Computed values

Mn23GeF48 (#1) by r2SCAN+U -> total magnetic moment per atom 0.07 μB per atom
ordered BeSnAs0.5P1.5 (#5) by r2SCAN -> ρ 4.29 g/cc, energy above the convex hull of competing phases 6 meV per atom, E_coh 3.67 eV/atom
Sr7BiW16O48 (#1) by r2SCAN+U -> formation energy per atom -2.38 eV/atom
LaB2C2 (201) (#127) by r2SCAN -> specific surface energy 1.52 J/m^2
Ba3CuZn3 (C2/m), (20-1) surface by r2SCAN (remark: on (20−1), next to Ba and Zn) -> r2SCAN activation energy for H2 dissociation from the gas phase 0.1 eV, adsorption energy ΔE_ads of H2 dissociated into neighboring fragments, calculated with r2SCAN -0.74 eV, H2 dissociation TS energy (r2SCAN) 0.10 eV
Fe2CoSn3 (#65) by r2SCAN (remark: 37% if the elements aren't told apart) -> area fraction of the dominant facet family in the Wulff shape 26 %
Tl2PbBe2F8 (#166) by r2SCAN+rVV10 -> m*_DOS,e 4.23 m_e, valence-band DOS effective mass 14.14 m_e, smallest splitting between the lowest and next conduction bands near the conduction band minimum 0.69 eV, electron effective mass in the lightest direction 0.80 m_e, maximum directional electron effective mass 6.40 m_e, energy separation between the CBM and the opposite-spin conduction band edge 0.00 eV
YPt2Zn9 (210) (#141) by r2SCAN -> specific surface energy 1.15 J/m^2
ordered Hg0.2Cd0.8S (#160) by r2SCAN -> formation energy per atom -0.69 eV/atom
Sr2InTaO6 (P21/c) by r2SCAN -> V/N 13.4 Å³/atom; vs observed: volume 13.35 Å³/atom (diffraction)
Y3Ni6Pb5 (#71) by HSE06 -> calculated band gap 0.00 eV
ordered Sr0.25Ca0.75O (#166) by HSE06 -> calculated Eg (direct) 5.37 eV
Ba3Au4Sb4 (#71) by r2SCAN+rVV10 -> formation energy per atom -0.80 eV/atom
Mg2Zn (Fm-3m) by HSE06 -> calculated band gap 0.00 eV
Hf3Rh4Si4 (Immm), (121) surface by r2SCAN -> r²SCAN adsorption energy of H2O -1.09 eV, r²SCAN adsorption energy of NH3 -1.32 eV, E_ads(H2O) − E_ads(NH3) (r2SCAN) 0.238 eV
chalcopyrite CdSiAs2 (#122) by evGW0 -> calculated band gap 1.61 eV; vs observed: band gap 1.55 eV (chalcopyrite, at Γ)